Simulation summary

ordered Sn$_{0.5}$Si$_{0.5}$O$_2$ (P$\bar{4}$2$_1$m)
functional: r2SCAN
remark: without LO-TO splitting
highest zone-center phonon: 873 cm-1

BSi$_2$As (I$\bar{4}$2d), under biaxial strain of +1% in the (100) plane
functional: LDA
energy relative to the unstrained cell: 2.126 meV/atom
mean in-plane stress, positive in tension: 2.157 GPa

La$_2$Cu (P$\bar{3}$m1)
functional: PET-OMat-S (machine-learned potential)
formation energy: 0.0 eV/atom

Co$_2$RuSi$_2$ (I4/mmm)
functional: HSE06
calculated band gap: 0.0 eV

Al$_6$P$_2$As$_3$Sb (P3m1)
functional: MS1
calculated band gap: 0.9 eV

Y$_2$ScAlO$_6$ (R$\bar{3}$)
functional: r2SCAN
hole mass (harmonic mean over directions): 0.999 m_e

beta-NiMn, +4.5% strain along [001], no Poisson relaxation
functional: HSE06
remark: without LO-TO splitting
highest zone-center phonon: 236 cm-1

BaMnGe (P4/nmm), under biaxial strain of -3% in the (100) plane
functional: PBEsol
density of states within about 0.2 eV of the Fermi level: 0.897 states/eV per atom
spin polarisation near the Fermi level: -37.85 %
largest spin moment on one atom: 2.327 μB
energy relative to the unstrained cell: 8.649 meV/atom
mean in-plane stress, positive in tension: -1.662 GPa
experiment: unstrained BaMnGe (P4/nmm): ordered moment 3.7 μB (for Mn, by neutron diffraction)

HgSb$_2$Te$_2$Cl$_2$ (C2/m)
functional: PBEsol
remark: doubtful: two programs disagree under PBEsol
hole mass (harmonic mean over directions): 0.344 m_e

CdZn4Se4Te (R3m), at 2 GPa
functional: r2SCAN
volume: 24 Å³/atom

La$_3$CuGe$_3$ (Imm2), under biaxial strain of -1% in the (001) plane
functional: r2SCAN
calculated band gap: 0.0 eV

full-Heusler Co$_2$FeAl, uniaxial strain ε = -1.2% along [001]
functional: HSE06
volume: 11 Å³/atom

NbRh (P4/mmm), -0.8% biaxial strain in the (100) plane
functional: HSE06
calculated band gap: 0.0 eV
experiment: unstrained NbRh (L1_0, P4/mmm): band gap 0 eV (a metal, no gap)

InAl3SbAs3 (P3m1)
functional: N12
volume: 25 Å³/atom

Mg$_6$SSe$_2$Te$_3$ (Pm), under biaxial strain of +2.4% in the (100) plane
functional: PBEsol
lowest optical phonon at the zone centre (negative if imaginary): 36.53 cm⁻¹
mean electronic relative permittivity: 5.259
long-wavelength refractive index (mean over directions): 2.293

barytocalcite BaCaC2O6
functional: PBEsol
volume: 13 Å³/atom
experiment: volume 13.32 Å³/atom (diffraction)

BaCd$_3$Sn$_2$O$_8$ (Pm)
functional: r2SCAN
remark: doubtful
hole mass (harmonic mean over directions): 2.564 m_e

MnO2 (Pnnm), at 4.5 GPa
functional: PBEsol
remark: without LO-TO splitting
highest zone-center phonon: 764 cm-1
experiment: MnO2 (lambda, delithiated spinel, Fd-3m) at ambient pressure: highest zone-centre phonon 640 cm⁻¹ (powder, ex situ Raman mapping)

Al$_4$GaP$_3$Se$_3$ (Pmm2)
functional: MACE-MPA-0 (machine-learned potential)
shear modulus (Hill average): 31.24 GPa
Young's modulus (Hill average): 79.07 GPa
highest zone-centre vibration of the computed cell: 426.3 cm⁻¹
energy of mixing from Ga5P3Se3 and Al5P3Se3 in the Pmm2 structure: -9.816 meV/atom
Poisson's ratio (Hill average): 0.266
longitudinal speed of sound in a polycrystal: 5.411 km/s

L12 ZrAl3 (Pm-3m), on the lattice of ZrPt3
functional: PBEsol
remark: without LO-TO splitting
highest zone-center phonon: 362 cm-1

Sr$_2$IrGe (R3m)
functional: OFR2
calculated band gap: 0.0 eV

GaAlAsN (R3m)
functional: r2SCAN
density: 4.721 g/cm³
mean distance to the nearest neighbour: 2.095 Å
lattice constant a: 3.565 Å
lattice constant c: 35.60 Å
mean distance from the N site to its 4 nearest neighbours: 2.071 Å

Sr2YAuO6 (Fm-3m)
functional: LDA
volume: 14 Å³/atom

rhombohedral CsIrS2 (R-3m, No. 166)
functional: HSEsol
calculated band gap: 0.0 eV